First-principles data

We ran BLYP on rhombohedral N2 Ru1 Zr1 [R-3m, No. 166] (+3.6% shear deformation between [0001] and [1-100]) and found that its theoretical lowest direct band-gap energy E_dir is 0.550 eV.

When trigonal Al1 Ga3 N2 P2 [P3m1, No. 156] (+2% equibiaxial strain in (11-20)) is calculated with DFT-PBE, the density of electronic states g(E) within roughly 0.2 eV on either side of the Fermi level is 0.088 states/eV per atom.

We ran PET-OMAD-S (machine-learned potential) on cubic Al1 O2 Rb1 [Fd-3m, No. 227] (+3% equibiaxial strain in (110)) and found that its V/N is 17.0 Å^3/atom. Measurements on unstrained Al1 O2 Rb1 (Fd-3m) find a volume of 15.47 Å³/atom (diffraction).

When CuGaO2 [Pna21] is calculated with DFT (LDA), the V/N is 11.3 Å^3/atom. When CuGaO2 (Pna21) is measured, the volume is 11.90 Å³/atom (293 K, diffraction).

When rhombohedral O3 Ti1 V1 [R-3, No. 148] is calculated with DFT-PBEsol (remark: not the ground state), the net spin moment is 0.26 μB per atom.

We ran PET-OMat-S (machine-learned potential) on Mg2LaNi9 [R-3m] and found that its V/N is 13.6 Å^3/atom.

When cubic Li1 Na1 O6 Ta2 [Fm-3m, No. 225] is calculated with DFT-PBEsol (remark: without LO-TO splitting), the highest optical phonon frequency at Γ is 984 cm^-1.

We ran rev-vdW-DF2 on rhombohedral As1 Br1 Ga2 [R3m, No. 160] (+0.5% equibiaxial strain in (0001)) and found that its V/N is 28.4 Å^3/atom.

We ran PET-MAD-S 1.6 (machine-learned potential) on monoclinic N4 Si2 Zr1 [Pm, No. 6] and found that its E_form is -1.20 eV atom⁻¹.

When CsCl-type LiPd [Pm-3m, No. 221] is calculated with DFT (r2SCAN), the density of electronic states g(E) within roughly 0.2 eV on either side of the Fermi level is 0.286 states/eV per atom and the mean Fermi speed is 8.452 10⁵ m/s.

We ran DFT-PBEsol on orthorhombic As2 Ga5 P2 Sb1 [Imm2, No. 44] and found that its theoretical lowest direct band-gap energy E_dir is 0.425 eV.

When theta-CuGa2 [P4/mmm] (-1.5% biaxial strain in the (001) plane) is calculated with MACE-MPA-0 (machine-learned potential), the strain energy per atom is 2.400 meV per atom and the half-trace of the in-plane stress tensor (compression negative) is -1.673 GPa.

When pyrochlore La2Ti2O7 (+2% equibiaxial strain in (110)) is calculated with DFT-PBEsol, the V/N is 13.0 Å^3/atom. In the lab, unstrained La2Ti2O7 (P21) shows a volume of 12.65 Å³/atom (diffraction).

We ran DFT-PBEsol on tetragonal Nb1 O6 Sr2 Ti1 [P4/mmm, No. 123] (-0.8% equibiaxial strain in (110)) and found that its density of electronic states g(E) within roughly 0.2 eV on either side of the Fermi level is 0.187 states/eV per atom, its strain energy per atom is 1.853 meV per atom and its half-trace of the in-plane stress tensor (compression negative) is -2.815 GPa.

When orthorhombic Al7 P3 Sb4 [Imm2, No. 44] is calculated with DFT-PBE, the D_calc is 3.526 g/cc, the avg. NN distance r_NN is 2.536 Å, the lattice constant a is 4.187 Å, the b-axis lattice constant is 4.187 Å, the unit-cell edge length c is 41.30 Å and the average Al-site bond length (4 nearest neighbors) is 2.565 Å.

We ran DFT-PBEsol on hexagonal Ag1 Ba1 Bi1 [P6_3/mmc, No. 194] and found that its elastic modulus C44 is 23.41 GPa, its Poisson's ratio (Hill) is 0.241, its v_L (polycrystal) is 3.038 km/s, its transverse sound velocity v_t of the polycrystalline aggregate is 1.775 km/s and its Debye temperature derived from elastic moduli is 184.7 K. Measurements on it find a Debye temperature of 173 K (single crystal, calorimetric, low-temperature Cp/T fit with T^3 and T^5 terms).

We ran HSE06@PBE on cubic O3 Pb1 Sn1 [Pm-3m, No. 221] (cell parameters taken from BaSnO3) and found that its theoretical E_g is 2.11 eV. Experiment gives unstrained O3 Pb1 Sn1 (Fd-3m) a band gap of 2.8 eV (powder, UV-vis diffuse reflectance).

We ran revTPSS on rhombohedral Ga2 P1 Sb1 [R3m, No. 160] (-2% equibiaxial strain in (0001)) and found that its V/N is 23.7 Å^3/atom.

When SnGe [F-43m] is calculated with PET-MAD-S 1.6 (machine-learned potential), the compression modulus is 49 GPa.

When MnFe2Co4Ni5 [Pmm2] (+1.6% biaxial strain in the (001) plane) is calculated with DFT-PBE, the net spin moment is 1.49 μB per atom.

We ran RPBE on tetragonal Co6 In1 N2 Sc1 [P4/mmm, No. 123] and found that its net spin moment is 0.57 μB per atom.

When Ga2AlP3 [P3m1] (+1.2% uniaxial strain along [1-100]) is calculated with PET-OMat-S (machine-learned potential), the strain energy per atom is 1.147 meV per atom and the uniaxial stress σ (positive in tension) is 1.482 GPa.

When orthorhombic O6 Pb2 Ti1 Zr1 [Pmm2, No. 25] (-0.75% axial strain in the [100] direction) is calculated with DFT-PBEsol, the V/N is 13.6 Å^3/atom.

When hexagonal S1 Se1 Sn1 [P6_3mc, No. 186] is calculated with PBE+D3(BJ), the V/N is 24.2 Å^3/atom.

We ran GLLB-SC on rhombohedral Bi1 K1 Li6 O6 [R-3m, No. 166] ([1-100] axis strained by +1.5%, remaining dimensions unchanged) (remark: doubtful) and found that its hole effective mass (harmonic mean over directions) is 1.677 m₀.

We ran DFT-PBEsol on tetragonal Co2 Fe5 Ni2 Pd1 [P4/mmm, No. 123] (P = 6 GPa) and found that its density of electronic states g(E) within roughly 0.2 eV on either side of the Fermi level is 1.107 states/eV per atom, its spin polarization P close to the Fermi level is -73.62 % and its maximum spin magnetic moment on a single atom is 2.909 μB.

When MnCl2 [C2/m] is calculated with DFT-PBEsol, the theoretical E_g is 1.73 eV.

We ran WC on a sheet of SnBiSbTe4 (+3% biaxial strain in its plane) and found that its electron affinity (EA) is 4.80 eV.

We ran DFT (r2SCAN) on triclinic Al1 As6 Ga3 In2 [P1, No. 1] (+2.4% equibiaxial strain in (001)) and found that its V/N is 25.5 Å^3/atom.

We ran PBE+D3(BJ) on tetragonal B1 Ga1 P2 [P-4m2, No. 115] (remark: doubtful: the gap is so narrow that the bands may be inverted) and found that its hole effective mass (harmonic mean over directions) is 0.241 m₀.

When monoclinic NiP2 is calculated with DFT (r2SCAN) (remark: doubtful), the hole effective mass (harmonic mean over directions) is 0.263 m₀.

When In2GaAsSb2 [P3m1] is calculated with DFT (LDA) (remark: doubtful), the elastic modulus C44 is 24.35 GPa, the Poisson's ratio (Hill) is 0.289, the H_V (empirical estimate) is 3.901 GPa, the v_L (polycrystal) is 3.893 km/s, the transverse sound velocity v_t of the polycrystalline aggregate is 2.119 km/s and the Debye temperature derived from elastic moduli is 227.2 K.